Calculated properties

Crystal & Space group & Case & Method & Θ$_{D}$ (elastic) [K] & observed \\
\hline
CsCl-type YAu & - & - & PBEsol & 207.5 & - \\
TiTaCN & P4/mmm & - & PBEsol & 676.6 & - \\
InAlPSb & P3m1 & - & PBEsol & 263.7 & - \\
CuAg$_{3}$Br$_{4}$ & Pm$\bar{3}$m & - & GFN1-xTB (tight binding) & 159.8 & - \\
LaRu$_{2}$Si$_{2}$ & Fmmm & - & PBEsol & 411.2 & LaRu2Si2 (I4/mmm): Debye temperature 320 K (polycrystal, calorimetric, low-temperature specific heat) \\
wurtzite InN & - & +1.2% biaxial strain in the (0001) plane & PBEsol & 375.5 & unstrained InN (P63mc): Debye temperature 660 K (calorimetric, fit over narrow temperature range, heat capacity Debye fit) \\
ordered AgBr$_{0.25}$Cl$_{0.75}$ & Pm$\bar{3}$m & - & GFN1-xTB (tight binding) & 146.7 & - \\
SiO$_{2}$ & Cc & at 3 GPa & PBEsol & 334.0 & SiO2 (low quartz, P3121) at ambient pressure: Debye temperature 574 K (from elastic constants, from averaged shear and compressional velocities) \\
YAlN2 & P3m1 & - & PBEsol & 438.4 & - \\
K$_{4}$BrF$_{3}$ & Pm$\bar{3}$m & - & PET-OMAD-S (machine-learned potential) & 258.9 & - \\
RhTe & P6$_{3}$/mmc & - & PBEsol & 253.5 & - \\
GaAl3N4 & P-4m2 & - & PBEsol & 805.3 & - \\
L10 TiGa & - & - & PBEsol & 456.3 & - \\
Ti2Ag & I4/mmm & - & PBEsol & 342.5 & - \\
wurtzite HgS & P63mc & - & PET-OMAD-S (machine-learned potential) & 151.4 & HgS (phase not stated): Debye temperature 152 K (calorimetric, extrapolated to 0 K) \\
rock-salt LaS & Fm-3m & - & PBEsol & 313.2 & Debye temperature 276 K (calorimetric, low-temperature specific heat) \\
Li$_{6}$BiSb & P4/mmm & 1 + 1 superlattice & PBEsol & 302.8 & - \\
B1 CdS & - & - & PBEsol & 310.0 & CdS (P63mc): Debye temperature 216 K (calorimetric, low-temperature limit, T = 0; Mn impurity present) \\
WIrGe2 & Fm-3m & - & PBEsol & 295.5 & - \\
ordered Mg$_{0.5}$Hg$_{0.5}$S & P$\bar{4}$m2 & - & PBEsol & 212.5 & - \\
W2GeSi & P-6m2 & - & PBEsol & 403.6 & - \\
YScGaN$_{3}$ & P3m1 & - & PBEsol & 547.8 & - \\
ordered Cd$_{0.25}$Zn$_{0.75}$O & Cm & - & PBEsol & 322.5 & - \\
TaHfC$_{2}$ & P4/mmm & - & r2SCAN & 575.0 & - \\
ZrTaC2 & P4/mmm & - & PBEsol & 650.8 & - \\
C49-TiSi$_{2}$ & - & - & PBEsol & 723.5 & TiSi2 (Fddd): Debye temperature 662 K (single crystal, calorimetric, T^3 term of the specific heat) \\
TaSiN$_{2}$ & P3m1 & - & PBEsol & 575.3 & - \\
NbAs & P-6m2 & - & LDA & 471.0 & NbAs (Weyl semimetal phase, I41md): Debye temperature 450 K (single crystal, calorimetric, thermal relaxation calorimetry) \\
HfZrN2 & P4/mmm & - & r2SCAN & 570.8 & - \\
ordered Ge$_{0.25}$Si$_{0.75}$ & Fmm2 & - & PBEsol & 445.7 & - \\
HfNbN$_{2}$ & P$\bar{6}$m2 & - & PBEsol & 585.8 & - \\
RhRu$_{3}$ & P$\bar{6}$m2 & - & PBEsol & 537.9 & - \\